DFT results

Q: What does EAM (force field) give for PtCuAl3 (P3m1) (remark: doubtful: it relaxed to a cell whose proportions differ from the given one's by over 8%; without LO-TO splitting)?
A: The highest-frequency Γ mode without LO–TO splitting is 332 1/cm.

Q: What does EAM (force field) give for Ti2CuAl (P3m1) (remark: without LO-TO splitting)?
A: The highest-frequency Γ mode without LO–TO splitting is 284 1/cm.

Q: What does vdW-DF-C09 give for β-NaN3 (started as R-3m) (remark: without LO-TO splitting)?
A: The highest-frequency Γ mode without LO–TO splitting is 2134 1/cm.

Task: estimate the PBEsol result for PbF2 (Fm-3m) (at 5 GPa) (remark: without LO-TO splitting).
Answer: highest-frequency Γ mode without LO–TO splitting 275 1/cm
As measured, PbF2 (Fm-3m) at ambient pressure has a highest zone-centre phonon of 257 cm⁻¹ (300 K, Raman scattering).

Task: estimate the PET-OMat-S (machine-learned potential) result for LiBGeO4 (I-4) (remark: without LO-TO splitting).
Answer: highest-frequency Γ mode without LO–TO splitting 893 1/cm

Q: What does r2SCAN give for rock-salt TiN (-3.6% uniaxial strain along [110], other dimensions held) (remark: without LO-TO splitting)?
A: The highest-frequency Γ mode without LO–TO splitting is 584 1/cm.

Q: What does MACE-MPA-0 (machine-learned potential) give for MgCuO2 (R3m) (remark: without LO-TO splitting)?
A: The highest-frequency Γ mode without LO–TO splitting is 530 1/cm.

Task: estimate the PBEsol result for B2NAs (P-4m2) (remark: without LO-TO splitting).
Answer: highest-frequency Γ mode without LO–TO splitting 836 1/cm

Q: What does PBEsol give for rutile MgF2 (P42/mnm) (at 9 GPa) (remark: without LO-TO splitting)?
A: The highest-frequency Γ mode without LO–TO splitting is 567 1/cm.
When MgF2 (P42/mnm) at ambient pressure is measured, the highest zone-centre phonon is 515 cm⁻¹ (polarized Raman scattering at room temperature).

Q: What does PET-OMat-S (machine-learned potential) give for RhPtIr2 (P4/mmm) (remark: without LO-TO splitting)?
A: The highest-frequency Γ mode without LO–TO splitting is 189 1/cm.

Q: What does PBEsol give for CdO (Fm-3m) (remark: without LO-TO splitting)?
A: The highest-frequency Γ mode without LO–TO splitting is 253 1/cm.
In the lab, CdO (Fm-3m) shows a highest zone-centre phonon of 262 cm⁻¹ (rocksalt, infrared measurements).

Task: estimate the PET-OMAD-S (machine-learned potential) result for L21 ScAu2In (remark: without LO-TO splitting).
Answer: highest-frequency Γ mode without LO–TO splitting 180 1/cm

Task: estimate the PBEsol result for C15 CaPd2 (remark: without LO-TO splitting).
Answer: highest-frequency Γ mode without LO–TO splitting 258 1/cm

Q: What does PET-OMAD-S (machine-learned potential) give for YCo2B2 (I4/mmm) (remark: without LO-TO splitting)?
A: The highest-frequency Γ mode without LO–TO splitting is 600 1/cm.

Q: What does PET-MAD-S 1.6 (machine-learned potential) give for Nb3WAl2C2 (P3m1) (remark: without LO-TO splitting)?
A: The highest-frequency Γ mode without LO–TO splitting is 621 1/cm.

Q: What does LDA give for rock-salt BaS (Fm-3m) (at 1 GPa) (remark: without LO-TO splitting)?
A: The highest-frequency Γ mode without LO–TO splitting is 160 1/cm.
In the lab, BaS (Fm-3m) at ambient pressure shows a highest zone-centre phonon of 150 cm⁻¹ (infrared reflection TO mode).

Q: What does PBEsol give for CaGaSiH (P3m1) (+3% biaxial strain in the (0001) plane) (remark: without LO-TO splitting)?
A: The highest-frequency Γ mode without LO–TO splitting is 1153 1/cm.

Q: What does r2SCAN give for B2 TaMo (remark: without LO-TO splitting)?
A: The highest-frequency Γ mode without LO–TO splitting is 228 1/cm.

Q: What does GFN1-xTB (tight binding) give for beta-Sn (I41/amd) (at 2 GPa) (remark: without LO-TO splitting)?
A: The highest-frequency Γ mode without LO–TO splitting is 214 1/cm.
When Sn (beta-Sn, body-centred tetragonal, I41/amd) at ambient pressure is measured, the highest zone-centre phonon is 125.1 cm⁻¹ (300 K, Raman scattering).

Task: estimate the PBE result for PdTe2 (P-3m1) (remark: without LO-TO splitting).
Answer: highest-frequency Γ mode without LO–TO splitting 178 1/cm

Q: What does PBEsol give for NaHF2 (R-3m) (remark: without LO-TO splitting)?
A: The highest-frequency Γ mode without LO–TO splitting is 1710 1/cm.
Experimentally, NaHF2 (R-3m) has a highest zone-centre phonon of 1500 cm⁻¹ (A2u, HF2 asymmetric stretch, broad band, vibrational and neutron spectroscopy).

Q: What does PET-OMat-S (machine-learned potential) give for Ti3CN (R3m) (remark: without LO-TO splitting)?
A: The highest-frequency Γ mode without LO–TO splitting is 630 1/cm.

Q: What does PBEsol give for calcite-type ScBO3 (at 1.5 GPa) (remark: without LO-TO splitting)?
A: The highest-frequency Γ mode without LO–TO splitting is 1222 1/cm.

Task: estimate the PBEsol result for Co2HfSi2 (I4/mmm) (remark: without LO-TO splitting).
Answer: highest-frequency Γ mode without LO–TO splitting 535 1/cm